At the PET-OMat-S (machine-learned potential) level, CuScO2 (space group P6_3/mmc) (in the CuGaO2 lattice) (remark: without LO-TO splitting) shows a highest-frequency Γ mode without LO–TO splitting of 800 cm-1.
According to optB88-vdW, CsAu (space group Pm-3m) (-2.25% [111] uniaxial strain) has a me* of 0.22 m_e.
At the r²SCAN level, La2CoIn8 (space group P4/mmm) shows an electronic DOS in a window of about ±0.4 eV centered on the Fermi energy of 0.449 states/eV per atom.
According to PBEsol, MgGeSSe (space group R3m) has a V/N of 19.9 Å3/atom.
At the PBE level, Pd2Ni2GeSi (space group P-6m2) shows a calculated band gap Eg of 0.00 eV.
At the PBE level, IrCuAl2 (space group P4/mmm) (-3% biaxial strain in the (100) plane, other dimensions held) (remark: doubtful) shows a strain energy of 30.91 meV/atom.
According to PBE0@PBE, Cd2In2O5 (space group P-3m1) (under 4 GPa) has a calculated minimum direct band gap of 2.440 eV.
According to LDA, AlVTe4 (space group P-6m2) has a net magnetization of 0.13 μB/atom.
At the PBE level, HfTiO4 (space group P-4m2) (at 3 GPa) shows a calculated minimum direct band gap of 2.407 eV.
At the PET-MAD-S 1.6 (machine-learned potential) level, delta′-NbN (NiAs-type starting geometry) shows a Voigt–Reuss–Hill shear modulus of 217.2 GPa, a VRH Young's modulus of 516.2 GPa, a second-order elastic constant C11 of 471.2 GPa, a second-order elastic constant C12 of 124.7 GPa, a second-order elastic constant C13 of 173.0 GPa and a second-order elastic constant C33 of 643.8 GPa. Experiment gives NbN (phase not stated) a shear modulus of 156 GPa (isotropic average). Experiment gives NbN (ε, hexagonal, P63/mmc) a Young's modulus of 480 GPa.
At the SevenNet-0 (machine-learned potential) level, SrSO3 (space group P21/m) (remark: without LO-TO splitting) shows a highest-frequency Γ mode without LO–TO splitting of 909 cm-1.
At the PET-OMat-S (machine-learned potential) level, zinc-blende CdSe (+1.5% [001] uniaxial strain) shows a V/N of 30.0 Å3/atom. As measured, unstrained CdSe (P63mc) has a volume of 28.05 Å³/atom (diffraction).